Computed values

Crystal, Space group, System, Method, Remark, Result, experiment
Mn2Ni9Sb (manganese nickel antimonide), "P4/mmm, #123", "lead on the antimony site (PbSb), on 1 of 4 sublattice sites", DFT (r2SCAN), -, density of electronic states g(E) within roughly 0.4 eV on either side of the Fermi level 0.593 states/eV per atom; spin polarisation near the Fermi level -28.96 %; total magnetic moment per cell 47.86 Bohr magnetons; largest local magnetic moment (spin contribution) 3.656 Bohr magnetons, -
nickel monogermanide (NiGe), "P213, #198", -, DFT-PBEsol, -, volume per atom 12.6 A^3/atom, NiGe (Pnma): volume = 13.40 Å³/atom (diffraction)
HfSnPtS6, P312, "sheet, 4 layers", r2SCAN+rVV10, -, mean nearest-neighbour distance 2.440 angstrom, -
Rb2AgCoCl6 (rubidium silver cobalt chloride), "P-3m1, #164", "(10-10) slab, 5.9-Å-thick slab", PET-OMat-S (machine-learned potential), -, surface energy γ 0.08 J/m², -
HfZr2Pd4As4 (hafnium zirconium palladium arsenide), "P1, #1", "neutral zirconium-site vacancy (VZr) (5-fold site), simulation box of 33 atoms", DFT (r2SCAN), -, average nearest-neighbor outward relaxation at the defect site -0.011 angstrom; largest displacement of a host atom 0.183 angstrom, -
HgPbGe4Se4Te2, "Cm, #8", -, MACE-MPA-0 (machine-learned potential), doubtful: the cell and its end members may not have kept one structure, alloy formation enthalpy from the P3m1 parent compounds PbGe2Se2Te and HgGe2Se2Te 2.329 meV per atom, -
Y2CI2, -, "Sc substituting for Y in a sheet, 1 in 14", HISS, -, calculated max. energy gap near E_F 1.530 eV; calculated electronic gap between occupied and empty levels 1.530 eV, -
Sb2OSTe, "C2/m, #12", -, rev-vdW-DF2, -, G_Hill 16.19 GPa; modulus of elasticity (Hill average) 40.47 GPa; max. Γ phonon freq. (computed cell) 549.3 cm-1; polycrystalline Poisson's ratio ν (Hill average) 0.250; hole eff. mass (directional harmonic avg.) 0.296 m0, -
double perovskite Ba2TmNbO6, -, "cesium on the barium site (CsBa), on 1 of 8 sublattice sites", HISS, -, spin polarisation near the Fermi level -100 %; total magnetic moment per cell 9 Bohr magnetons; largest local magnetic moment (spin contribution) 2.161 Bohr magnetons, -
Hf3Ta2Ge3, P63/mcm, "neutral Ne interstitial, 32-atom cell", DFT-PBEsol, -, density of electronic states g(E) within roughly 0.4 eV on either side of the Fermi level 0.517 states/eV per atom, -
AuBiO2 (gold bismuth oxide), "P21/m, #11", "(010) slab, 10.9-Å-thick slab", DFT (r2SCAN), -, surface energy γ 0.45 J/m², -
Ca-Rh-In compound Ca2RhIn3, "P63/mmc, #194", -, hybrid DFT (HSE06), -, calculated electronic band gap 0.00 eV, -
Mg-Y-Cu compound Mg2Y2Cu, "Ibam, #72", -, BEEF-vdW, -, density of electronic states g(E) within roughly 0.2 eV on either side of the Fermi level 0.800 states/eV per atom, -
Cu2MnSiS4, "I-42m, #121", "(100) slab, 5.3-Å-thick slab", HISS, -, ionisation energy 6.48 eV, -
Ta2W3, R-3m, -, WC, -, density of electronic states g(E) within roughly 0.4 eV on either side of the Fermi level 0.478 states/eV per atom, -
ScInGaN3 (scandium indium gallium nitride), "P-3m1, #164", -, hybrid DFT (HSE06), -, calculated max. energy gap near E_F 2.767 eV; calculated electronic gap between occupied and empty levels 2.767 eV, -